We ran PBE+D3 on B1 MgO (remark: without LO-TO splitting) and found that its ω_max(Γ) is 395 cm^-1. When it is measured, the highest zone-centre phonon is 396.5 cm⁻¹ (rocksalt, single crystal, 295 K, infrared reflectance).

When SbSeI (space group Pnma) is calculated with r2SCAN0 (remark: without LO-TO splitting), the ω_max(Γ) is 237 cm^-1. In the lab, SbSeI (Pnma) shows a highest zone-centre phonon of 206 cm⁻¹ (film, Raman scattering).